First-principles data

Cu2BeGeS4 (space group I-42m) was studied in DFT-r2SCAN, where its shear modulus equals 44 GPa and its Young's modulus equals 113 GPa.
Sc₂CoAl₄Si₂ (space group No. 139) was studied in DFT-r2SCAN, where its bulk modulus equals 110 GPa.
ordered Sb₂Te₁.₅Se₁.₅ (space group No. 26) was studied in DFT-r2SCAN, where its calculated Kane energy of the transition across the least direct gap equals 0.27 eV.
Li₂BaMnV₂O₈ (space group No. 147) was studied in Boltzmann equation in r2SCAN+U, where its share of the lattice thermal conductivity that is tunnelling between modes at 300 K by the Boltzmann equation in r2SCAN+U equals 10.49 % and its mean width of the phonons, as a share of their frequency, at 300 K by the Boltzmann equation in r2SCAN+U equals 2.29 %.
Th₂In (space group No. 140) was studied in DFT-r2SCAN, where its shear modulus equals 28 GPa and its Young's modulus equals 75 GPa.
Within DFT-r2SCAN, cubic spinel ZnGa₂O₄ is found to have an electron-phonon coupling λ with 0.05 electrons per atom in r2SCAN of 0.174, a logarithmic mean energy of the phonons that couple with 0.05 electrons per atom in r2SCAN of 49.0 meV, a superconducting temperature by anisotropic theory with 0.05 electrons per atom in r2SCAN of 0.0 K and a superconducting temperature with 0.05 electrons per atom in r2SCAN of 0.0 K.
Within DFT-HSE06, CaSe (space group No. 194) is found to have a calculated band gap of 3.40 eV. Experiment gives CaSe (Fm-3m) a band gap of 3.85 eV.
Within DFT-r2SCAN, Co₄GaGe₃ (space group No. 146) is found to have a largest atomic moment of 0.89 μB, a magnetisation of 0.36 T, a size of the spin polarisation at Fermi level of 100 % and a lead of parallel spins over the best other order of 15 meV per magnetic atom.
Mo₁₂NiSi₃ (space group No. 202) was studied in DFT-r2SCAN, where its density equals 9.26 g/cm³, its energy above competing phases equals 19 meV/atom, its cohesive energy equals 5.63 eV/atom and its states at Fermi level equals 0.40 per eV per atom.
MnAlSn (space group No. 129) was studied in DFT-r2SCAN, where its largest atomic moment equals 3.32 μB, its magnetisation equals 0.00 T, its size of the spin polarisation at Fermi level equals 0.00 % and its lead of parallel spins over the best other order equals -20 meV per magnetic atom.
Within BSE on r2SCAN, Cu2CdO4 (space group I41/a) is found to have a linear dichroism of the O K edge of 1.23 Mb and a depth of the O K edge's first peak under the conduction band by the Bethe-Salpeter equation of 0.4 eV.
Within DFT-r2SCAN, Er6Ni2Ga (space group Immm) (remark: 4f moments left out) is found to have a net moment of 0.00 μB per atom.
Within HSE06 with independent particles, at 589 nm, LiScO₂ (space group No. 141) (wavelength: 589) is found to have a refractive index at 589 nm, if that lies below the direct gap, on HSE06's bands of 1.90 and a birefringence at 589 nm, if that lies below the direct gap, on HSE06's bands of 0.011.
Sc₁₂Ni₆Bi (space group No. 148) was studied in r2SCAN, for the best-conducting or the mean polarisation (remark: above a zero of ε1 at 0.41 eV that is too damped to count), where its energy of the lowest plasmon for the best-conducting or the mean polarisation equals 13.27 eV.
The (110) surface of TaGe (space group P213) was studied in DFT-r2SCAN, where its work function equals 4.69 eV.
Sr₃Sc₄O₉ (space group No. 146) was studied in r2SCANh, where its net moment equals 0.00 μB per atom.
Within DFT-HSE06, Y₇Ru₂Te₂ (space group No. 44) (remark: the magnetic order is undecided) is found to have a net moment of 0.13 μB per atom.
rhombohedral FeF₃ (space group No. 167) was studied in DFT-r2SCAN, where its volume equals 12.8 Å³ per atom. Measurements on FeF3 (R-3c) find a volume of 12.98 Å³/atom (diffraction).
Within DFT-r2SCAN, Ca₂AsI (space group No. 166) is found to have a density of 3.77 g/cm³, an energy above competing phases of -45 meV/atom and a cohesive energy of 3.72 eV/atom.
Within DFT-r2SCAN, AcHg₆(113) surface (space group No. 123) is found to have a work function of 3.52 eV.
Within r2SCAN+U, CuMg₂V₂O₈ (space group No. 14) is found to have a shear modulus of 61 GPa and a Young's modulus of 156 GPa.
PaPt₃ (space group No. 194) was studied in r2SCAN, intrinsic part, bands filled at 300 K, where its spin Hall conductivity in r2SCAN with the spin along its own flow equals 67 ħ/e S/cm and its spin Hall conductivity in r2SCAN equals 235 ħ/e S/cm.
Within r2SCAN+rVV10, DyGaO₃ (space group No. 62) is found to have a static permittivity of 18.1.
Pt₇Au₂ (space group No. 164) (no spin) was studied in r2SCAN+rVV10, where its density equals 20.88 g/cm³, its cohesive energy equals 5.59 eV/atom and its states at Fermi level equals 1.413 per eV per atom.
Within r2SCAN+rVV10, Sb₃O₇F (space group No. 65) is found to have a density of 6.34 g/cm³, an energy above competing phases of 42 meV/atom and a cohesive energy of 4.22 eV/atom.
Within Ziman's formula (on r2SCAN's electron-phonon coupling, with PBEsol's spin-orbit correction), Hf₆ON₂ (space group No. 162) (spin-orbit: if heavy) is found to have a rise of the phonon-limited resistivity with temperature at 300 K in r2SCAN, with any correction for spin-orbit coupling of 0.396 % per K.
Within G₀W₀@r2SCAN, with spin-orbit coupling where it matters, averaged at 300 K, over all directions, AgCd₂AlTe₄ (space group No. 121) is found to have a mean electron mass by G0W0 of 0.125 mₑ.
Within DFT-r2SCAN, Li2VF6 (space group P42/mnm) is found to have a density of 3.19 g/cm³, an energy above competing phases of -37 meV/atom and a cohesive energy of 4.65 eV/atom.
Within DFT-HSE06, Zn₂As₂O₇ (space group No. 12) is found to have a calculated least direct gap of 4.61 eV and a calculated band gap with spin-orbit coupling of 4.16 eV.
Ba₂Nb₂O₇ (space group No. 2) was studied in DFT-r2SCAN, where its electronic permittivity equals 3.32, its lowest optical vibration at Γ equals 27 cm⁻¹ and its highest vibration at Γ, with the longitudinal shift equals 875 cm⁻¹.
Within r2SCAN+rVV10, PdInSn₂ (space group No. 123) is found to have an energy of formation of 0.00 eV per atom.
Sr₂GaN (space group No. 62) was studied in DFT-HSE06, where its free path beyond which half of the heat is carried at 300 K by the Boltzmann equation in HSE06 equals 12.9 nm and its share of the heat-carrying phonons' scattering that is by four-phonon collisions at 300 K by the Boltzmann equation in HSE06 equals 10.0 %.